Calculated properties

tetragonal ordered Ge0.3Si0.7 (I-4m2); r2SCAN; volumetric mass density 3.301 g cm⁻³; average nearest-neighbour interatomic distance 2.377 Å; a-axis lattice constant 3.893 Å; lattice parameter c 27.52 Å; average of the 4 shortest interatomic distances from the Ge site 2.416 Å
delafossite AgAlO2 (R-3m); PBEsol; volumetric mass density 6.324 g cm⁻³; average nearest-neighbour interatomic distance 1.962 Å; a-axis lattice constant 2.882 Å; lattice parameter c 18.27 Å; average of the 2 shortest interatomic distances from the Ag site 2.088 Å [lab value: a = 2.887, c = 18.316 Å (3-layer polytype, powder XRD)]
B6N5Sb (Amm2); PBE+D3(BJ); volumetric mass density 3.412 g cm⁻³; average nearest-neighbour interatomic distance 1.509 Å; a-axis lattice constant 6.469 Å; cell length b 2.641 Å; lattice parameter c 14.62 Å; average of the 3 shortest interatomic distances from the Sb site 1.976 Å
monoclinic ordered Ta0.5Nb0.5P (Pc), Pc chemical order, 75% hetero-pairs; PBEsol; volumetric mass density 9.003 g cm⁻³; average nearest-neighbour interatomic distance 2.512 Å
orthorhombic Cr4CN3 (Cmmm); PBEsol; volumetric mass density 6.535 g cm⁻³; average nearest-neighbour interatomic distance 2.006 Å; a-axis lattice constant 5.735 Å; cell length b 8.101 Å; lattice parameter c 2.866 Å; average of the 6 shortest interatomic distances from the Cr site 2.027 Å
rhombohedral aluminium sulphide (Al2S3) (R-3); PBE; volumetric mass density 2.765 g cm⁻³; average nearest-neighbour interatomic distance 2.402 Å; a-axis lattice constant 6.037 Å; lattice parameter c 17.14 Å; average of the 6 shortest interatomic distances from the Al site 2.430 Å [lab value: Al2S3 (phase not stated): density = 2.33 g/cm³ (single crystal, X-ray density, X-ray diffraction)]
trigonal Sn4C3Ge (P3m1); rev-vdW-DF2; volumetric mass density 6.378 g cm⁻³; average nearest-neighbour interatomic distance 2.261 Å; a-axis lattice constant 3.709 Å; lattice parameter c 12.75 Å; avg. 1NN shell distance (Sn site) 2.240 Å
orthorhombic HfSnO4 (Pmmm); PBEsol; volumetric mass density 8.131 g cm⁻³; average nearest-neighbour interatomic distance 2.073 Å; a-axis lattice constant 3.200 Å; cell length b 6.784 Å; lattice parameter c 6.796 Å; average of the 6 shortest interatomic distances from the Sn site 2.075 Å
rhombohedral ordered MgTi0.5Zr0.5O3 (R3); PBEsol; volumetric mass density 4.347 g cm⁻³; average nearest-neighbour interatomic distance 1.969 Å; a-axis lattice constant 5.194 Å; lattice parameter c 13.91 Å; average of the 6 shortest interatomic distances from the Zr site 2.106 Å
ThCr2Si2-type PrCo2Si2 (I4/mmm); PBE; volumetric mass density 6.836 g cm⁻³; average nearest-neighbour interatomic distance 2.444 Å; a-axis lattice constant 3.927 Å; lattice parameter c 9.924 Å; average of the 4 shortest interatomic distances from the Co site 2.288 Å
cubic Ru2Ni (Fm-3m); PBEsol; volumetric mass density 10.25 g cm⁻³; average nearest-neighbour interatomic distance 2.394 Å; a-axis lattice constant 5.528 Å; average of the 4 shortest interatomic distances from the Ru site 2.394 Å
monoclinic ordered Sn0.125Si0.875 (Cm); PBEsol; volumetric mass density 3.039 g cm⁻³; average nearest-neighbour interatomic distance 2.376 Å; a-axis lattice constant 14.61 Å; cell length b 3.917 Å; lattice parameter c 6.787 Å; lattice angle β of the conventional cell 117.5 degrees
tetragonal LiInBr2 (P4/mmm); PBE; volumetric mass density 4.332 g cm⁻³; average nearest-neighbour interatomic distance 3.246 Å; a-axis lattice constant 3.712 Å; lattice parameter c 23.50 Å; avg. 1NN shell distance (In site) 3.563 Å
rhombohedral copper aluminum sulfide (CuAlS2) (R-3m); PBEsol; volumetric mass density 3.519 g cm⁻³; average nearest-neighbour interatomic distance 2.191 Å; a-axis lattice constant 3.518 Å; lattice parameter c 20.42 Å; average of the 4 shortest interatomic distances from the S site 2.332 Å [lab value: CuAlS2 (I-42d): density = 3.45 g/cm³]
cubic HfNi4Sn (F-43m), biaxially strained by +1% in the (001) plane; r2SCAN; volumetric mass density 10.96 g cm⁻³; average nearest-neighbour interatomic distance 2.544 Å; d_min(Hf–first shell) 2.817 Å; longest Hf–neighbour distance in the first coordination sphere 2.970 Å; strain perpendicular to the (001) plane -1.066 %
monoclinic Ba2TeO5 (C2/c); PBEsol; volumetric mass density 6.263 g cm⁻³; average nearest-neighbour interatomic distance 2.108 Å; a-axis lattice constant 13.01 Å; cell length b 6.115 Å; lattice parameter c 7.682 Å; lattice angle β of the conventional cell 123.2 degrees
Mg5S4Se (R3m); PBE; volumetric mass density 2.295 g cm⁻³; average nearest-neighbour interatomic distance 2.474 Å; a-axis lattice constant 4.065 Å; lattice parameter c 49.85 Å; average of the 4 shortest interatomic distances from the Mg site 2.491 Å
monoclinic ordered MgS0.5Se0.5 (Cm); r2SCAN; volumetric mass density 2.725 g cm⁻³; average nearest-neighbour interatomic distance 2.489 Å; a-axis lattice constant 15.04 Å; cell length b 4.117 Å; lattice parameter c 9.742 Å; lattice angle β of the conventional cell 104.7 degrees
rutile-type tungsten dioxide; PBEsol; volumetric mass density 10.92 g cm⁻³; average nearest-neighbour interatomic distance 1.963 Å; a-axis lattice constant 4.953 Å; lattice parameter c 2.675 Å; average of the 6 shortest interatomic distances from the W site 2.014 Å [lab value: WO2 (monoclinic, P21/c): density = 10.82 g/cm³ (X-ray density)]
rhombohedral Cd3InAlO6 (R3m); PBEsol; volumetric mass density 6.159 g cm⁻³; average nearest-neighbour interatomic distance 2.126 Å; a-axis lattice constant 3.434 Å; lattice parameter c 45.54 Å; average of the 4 shortest interatomic distances from the Cd site 2.172 Å
tetragonal InNi3 (I4/mmm); PBEsol; volumetric mass density 9.678 g cm⁻³; average nearest-neighbour interatomic distance 2.577 Å; a-axis lattice constant 3.767 Å; lattice parameter c 7.035 Å; average of the 12 shortest interatomic distances from the In site 2.606 Å
Ni4AgCoSn2 (R3m); PBEsol; volumetric mass density 9.886 g cm⁻³; average nearest-neighbour interatomic distance 2.510 Å; a-axis lattice constant 4.223 Å; lattice parameter c 20.85 Å; average of the 8 shortest interatomic distances from the Co site 2.536 Å
tetragonal Hf2ZrNbS8 (P-4m2); PBEsol; volumetric mass density 5.713 g cm⁻³; average nearest-neighbour interatomic distance 2.506 Å; a-axis lattice constant 4.313 Å; lattice parameter c 12.46 Å
B2 iron monoaluminide, biaxially strained by -1% in the (001) plane; PBE; volumetric mass density 5.791 g cm⁻³; average nearest-neighbour interatomic distance 2.490 Å; d_min(Fe–first shell) 2.490 Å; longest Fe–neighbour distance in the first coordination sphere 2.490 Å; strain perpendicular to the (001) plane 1.156 % [lab value: unstrained FeAl (Pm-3m): density = 5.585 g/cm³ (X-ray)]